m-GaTe: theory against experiment

Volume
- calculated, r²SCAN: 32.14 Å³/atom
- calculated, MACE-MPA-0+D3(BJ) (machine-learned potential): 29.26 Å³/atom
- calculated, PET-OMAD-S+D3(BJ) (machine-learned potential): 27.51 Å³/atom
- calculated, PBE0: 33.31 Å³/atom
- calculated, DFT-LDA: 28.38 Å³/atom
- calculated, revTPSS: 31.93 Å³/atom
- calculated, rev-vdW-DF2: 30.48 Å³/atom
- calculated, r2SCAN+D4: 30.72 Å³/atom
- calculated, PET-OMat (a learned potential that was trained on PBE), at its own relaxed structure and not DFT's: 34.95 Å³/atom
- calculated, HSE: 33.4 Å³/atom
- calculated, GGA-PBEsol: 29.87 Å³/atom
- calculated, vdW-DF3-opt2: 30.33 Å³/atom
- calculated, HSE06+D3(BJ): 28.54 Å³/atom
- calculated, GGA-PBE: 34.47 Å³/atom
- experiment: 29.94 Å³/atom (diffraction)

Electronic dielectric constant
- calculated, GGA-PBE: 8.07
- calculated, r2SCAN and r2SCAN+rVV10: 8.66
- calculated, revPBE+D3: 11.9
- calculated, r2SCAN+rVV10 and r2SCAN: 8.66
- calculated, r²SCAN: 8.66
- calculated, r2SCAN, on the r2SCAN+rVV10 structure: 8.66
- calculated, r2SCANh: 7.41
- calculated, PBE0: 6.96
- calculated, r2SCAN, on the r2SCAN+D4 structure: 8.48
- calculated, GGA-PBEsol: 10.6
- calculated, r2SCAN0: 6.98
- calculated, PBE+D3: 11.3
- calculated, r2SCAN+rVV10 with independent particles and HSE06's gap, on the r2SCAN+rVV10 structure: 8.94
- calculated, r2SCAN+rVV10 shifted to the HSE06 gap: 8.94
- experiment: 6.2

Lattice thermal conductivity at 300 K
- calculated, r2SCAN+rVV10: 5.4 W/(m K)
- calculated, Boltzmann equation in r2SCAN+rVV10: 5.38 W/(m K)
- experiment: 8 W/(m K) (thermal conductivity, single crystal, 300 K, laser flash)

Debye temperature
- calculated, GGA-PBE: 76 K
- calculated, revPBE+D3: 187 K
- calculated, PBE0: 130 K
- calculated, r²SCAN: 128 K
- calculated, DFT-LDA: 179 K
- calculated, r2SCAN+D4: 160 K
- calculated, r2SCAN+D3: 164 K
- calculated, optB86b-vdW: 166 K
- calculated, r2SCAN+rVV10: 166 K
- calculated, HSE06+D3: 201 K
- calculated, GGA-PBEsol: 156 K
- calculated, vdW-DF2: 145 K
- calculated, PBE+D3: 175 K
- calculated, vdW-DF-cx: 169 K
- experiment: 158 K (monoclinic)

Density
- calculated, HSE: 4.89 g/cm³
- calculated, r2SCAN+D3(BJ): 5.374 g/cm³
- calculated, r²SCAN: 5.1 g/cm³
- calculated, vdW-DF3-opt2: 5.4 g/cm³
- calculated, PBE+D3(BJ): 5.549 g/cm³
- calculated, HSE06+D3: 5.74 g/cm³
- calculated, GGA-PBE: 4.73 g/cm³
- calculated, r2SCAN+rVV10: 5.38 g/cm³
- calculated, r2SCAN+D4: 5.33 g/cm³
- experiment: 5.44 g/cm³ (monoclinic)

Band gap
- calculated, rSCAN: 1.31 eV
- calculated, PBE0: 2.60 eV
- calculated, HISS+SOC: 1.85 eV
- calculated, DFT-LDA: 0.72 eV
- calculated, r2SCAN+D3: 1.34 eV
- calculated, LAK: 1.30 eV
- calculated, GW (G0W0 from r2SCAN): 1.94 eV
- calculated, GGA-PBEsol: 0.84 eV
- calculated, HSE06, with r2SCAN's spin-orbit correction: 1.63 eV
- calculated, G0W0 from r2SCAN, plus r2SCAN's shift by spin-orbit coupling, on the r2SCAN+rVV10 structure: 1.88 eV
- calculated, HLE17: 1.34 eV
- calculated, r²SCAN: 1.48 eV
- calculated, GGA-PBE: 1.25 eV
- calculated, HSE: 1.68 eV
- experiment: 1.65 eV (room-temperature photoluminescence peak)
- experiment: 1.7 eV (monoclinic)

Static dielectric constant
- calculated, PBE0: 8.89
- calculated, r2SCANh: 9.35
- calculated, r²SCAN: 9.82
- calculated, r2SCAN+D4: 10.5
- calculated, GGA-PBE: 10.3
- calculated, r2SCAN0: 8.84
- calculated, revPBE+D3: 14.3
- calculated, r2SCAN+rVV10: 10.7
- calculated, r2SCAN+D3: 10.6
- calculated, r2SCAN and r2SCAN+rVV10: 10.7
- calculated, GGA-PBEsol: 12.9
- calculated, PBE+D3: 13.8
- experiment: 9.66 (monoclinic, in the basal plane)
- experiment: 9.7 (along c)

Formation energy
- calculated, DFT-LDA: -0.305 eV/atom
- calculated, rev-vdW-DF2: -0.329 eV/atom
- calculated, HSE: -0.468 eV/atom
- calculated, MACE-MPA-0+D3(BJ) (machine-learned potential): -0.321 eV/atom
- calculated, HSE06, corrected for spin-orbit coupling: -0.461 eV/atom
- calculated, GGA-PBE: -0.372 eV/atom
- calculated, BEEF-vdW, with its ensemble's spread: -0.382 eV/atom
- calculated, PET-MAD-S 1.6+D3(BJ) (machine-learned potential): -0.441 eV/atom
- calculated, vdW-DF-cx: -0.308 eV/atom
- calculated, GGA-PBEsol: -0.315 eV/atom
- calculated, PBE0: -0.482 eV/atom
- calculated, RPA, on the r2SCAN+rVV10 structure: -0.44 eV/atom
- calculated, SCAN: -0.357 eV/atom
- calculated, r²SCAN: -0.445 eV/atom
- experiment: -78.8 kJ/mol, or -0.40835 eV/atom (formation enthalpy, 298 K, calorimetry)

Bulk modulus
- calculated, r2SCAN+D4: 22 GPa
- calculated, r2SCAN+rVV10: 24 GPa
- calculated, r²SCAN: 16 GPa
- experiment: 30 GPa (lattice constants under pressure)
- experiment: 36.1 GPa (high-pressure diffraction)

Highest zone-center phonon (calculated without LO-TO splitting)
- calculated, GGA-PBE: 269 cm⁻¹
- calculated, revTPSS: 280 cm⁻¹
- calculated, HSEsol: 290 cm⁻¹
- calculated, HSE: 284 cm⁻¹
- calculated, DFT-LDA: 283 cm⁻¹
- calculated, PBE0: 286 cm⁻¹
- calculated, HSE06+D3: 294 cm⁻¹
- calculated, optB86b-vdW: 271 cm⁻¹
- calculated, BEEF-vdW: 262 cm⁻¹
- calculated, revPBE+D3: 282 cm⁻¹
- calculated, r2SCAN0: 293 cm⁻¹
- calculated, r²SCAN: 283 cm⁻¹
- calculated, GGA-PBEsol: 278 cm⁻¹
- calculated, MS2: 281 cm⁻¹
- experiment: 284 cm⁻¹ (Raman scattering)
- experiment: 283 cm⁻¹ (monoclinic layered, single crystal, 300 K, micro-Raman)
- experiment: 280 cm⁻¹ (monoclinic layered, 300 K, Raman spectroscopy)